cubic Cs2NaAlF6 (Fm-3m), biaxially strained by -2% in the (001) plane; r2SCAN (remark: without LO-TO splitting); maximum zone-center phonon frequency (no LO-TO splitting): 536 cm^-1
trigonal Fe7Al2 (P-3m1); HSE06 (remark: without LO-TO splitting); maximum zone-center phonon frequency (no LO-TO splitting): 321 cm^-1
cubic FeSi (Pm-3m); r2SCAN (remark: without LO-TO splitting); maximum zone-center phonon frequency (no LO-TO splitting): 341 cm^-1; vs measured: FeSi (cubic B20, P213): highest zone-centre phonon = 436 cm⁻¹ (Raman scattering)
trigonal Nb3V3C2N4 (P3m1); MACE-MPA-0 (machine-learned potential) (remark: without LO-TO splitting); maximum zone-center phonon frequency (no LO-TO splitting): 589 cm^-1
bcc SF6 (Im-3m), pressure: 2 GPa; rVV10 (remark: without LO-TO splitting); maximum zone-center phonon frequency (no LO-TO splitting): 807 cm^-1
orthorhombic NaCa2TaO5 (Immm); PBEsol (remark: without LO-TO splitting); maximum zone-center phonon frequency (no LO-TO splitting): 743 cm^-1
monoclinic MgCdZnTe2Se (C2); r2SCAN (remark: without LO-TO splitting); maximum zone-center phonon frequency (no LO-TO splitting): 292 cm^-1
KMgCuS2 (P2/c), at 4.5 GPa; r2SCAN (remark: without LO-TO splitting); maximum zone-center phonon frequency (no LO-TO splitting): 437 cm^-1
rhombohedral K2BaMo2O8 (R-3m), +2% [1-100] uniaxial strain; r2SCAN (remark: without LO-TO splitting); maximum zone-center phonon frequency (no LO-TO splitting): 919 cm^-1
tetragonal TiTa2Si2 (P4/mbm); PET-MAD-S 1.6 (machine-learned potential) (remark: without LO-TO splitting); maximum zone-center phonon frequency (no LO-TO splitting): 473 cm^-1
cubic Ba3AlO (Pm-3m); PBEsol (remark: without LO-TO splitting); maximum zone-center phonon frequency (no LO-TO splitting): 154 cm^-1
tetragonal In3AlP4 (I-42m), -2.4% equibiaxial strain in (100), other strain components zero; PBEsol (remark: without LO-TO splitting); maximum zone-center phonon frequency (no LO-TO splitting): 444 cm^-1
cubic CaGa3 (Pm-3m); LDA (remark: without LO-TO splitting); maximum zone-center phonon frequency (no LO-TO splitting): 243 cm^-1
monoclinic LaAlSeS (Pm), +1.6% equibiaxial strain in (001), other strain components zero; PBEsol (remark: without LO-TO splitting); maximum zone-center phonon frequency (no LO-TO splitting): 308 cm^-1
rhombohedral Cd3Zn2S4Se (R3m), -1.5% [11-20] uniaxial strain; PBEsol (remark: without LO-TO splitting); maximum zone-center phonon frequency (no LO-TO splitting): 331 cm^-1
Ag2ZnGeSeTe3 (Cm); PBEsol (remark: without LO-TO splitting); maximum zone-center phonon frequency (no LO-TO splitting): 230 cm^-1
M'-YTaO4 (P2/c), biaxially strained by -1.5% in the (010) plane; r2SCAN (remark: without LO-TO splitting); maximum zone-center phonon frequency (no LO-TO splitting): 830 cm^-1; vs measured: unstrained YTaO4 (M' (modified monoclinic), P2/c): highest zone-centre phonon = 818 cm⁻¹ (powder, Raman-active modes only, Raman spectroscopy)
monoclinic Cs2KInBr4 (P2/m), pressure: 4.5 GPa; PBEsol (remark: without LO-TO splitting); maximum zone-center phonon frequency (no LO-TO splitting): 171 cm^-1
tetragonal Pb2C (I-4m2); HISS (remark: without LO-TO splitting); maximum zone-center phonon frequency (no LO-TO splitting): 577 cm^-1
monoclinic BaTaNbO6 (Cm), +1.5% [001] uniaxial strain; PBEsol (remark: without LO-TO splitting); maximum zone-center phonon frequency (no LO-TO splitting): 832 cm^-1
trigonal Nb4S3Se5 (P3m1), +1.2% [1-100] uniaxial strain; r2SCAN+D3(BJ) (remark: without LO-TO splitting); maximum zone-center phonon frequency (no LO-TO splitting): 367 cm^-1
MgVO3 (Cmcm), +1.6% biaxial strain in the (100) plane; r2SCAN (remark: without LO-TO splitting); maximum zone-center phonon frequency (no LO-TO splitting): 968 cm^-1
hexagonal KLuO2 (P6_3/mmc), lattice parameters set to KYO2 values; PBEsol (remark: without LO-TO splitting); maximum zone-center phonon frequency (no LO-TO splitting): 473 cm^-1
trigonal In2Ga6Se7S (P3m1), +1% equibiaxial strain in (0001), other strain components zero; HSE06+D3(BJ) (remark: without LO-TO splitting); maximum zone-center phonon frequency (no LO-TO splitting): 322 cm^-1
rhombohedral Ga7NP3Sb3 (R3m); PET-OMat-S (machine-learned potential) (remark: without LO-TO splitting); maximum zone-center phonon frequency (no LO-TO splitting): 543 cm^-1
tetragonal LaCo2SiAs (I4mm); PET-OMat-S (machine-learned potential) (remark: without LO-TO splitting); maximum zone-center phonon frequency (no LO-TO splitting): 365 cm^-1
cubic Cr3Ge (Pm-3n), biaxially strained by -1% in the (001) plane; PET-OMAD-S (machine-learned potential) (remark: without LO-TO splitting); maximum zone-center phonon frequency (no LO-TO splitting): 342 cm^-1
monoclinic Rb2AgInBr4 (P2/m); r2SCAN (remark: without LO-TO splitting); maximum zone-center phonon frequency (no LO-TO splitting): 113 cm^-1
trigonal TiMoSSe3 (P3m1); GFN1-xTB (tight binding) (remark: doubtful: it relaxed to a cell whose proportions differ from the given one's by over 8%; without LO-TO splitting); maximum zone-center phonon frequency (no LO-TO splitting): 313 cm^-1
tetragonal MnPd5 (P4/mmm); r2SCAN (remark: not the ground state; without LO-TO splitting); maximum zone-center phonon frequency (no LO-TO splitting): 241 cm^-1
KNa2VO4 (I-42m), at 7.5 GPa; PET-MAD-S 1.6 (machine-learned potential) (remark: without LO-TO splitting); maximum zone-center phonon frequency (no LO-TO splitting): 858 cm^-1
orthorhombic Ti3O (Cmmm); HSE06 (remark: without LO-TO splitting); maximum zone-center phonon frequency (no LO-TO splitting): 618 cm^-1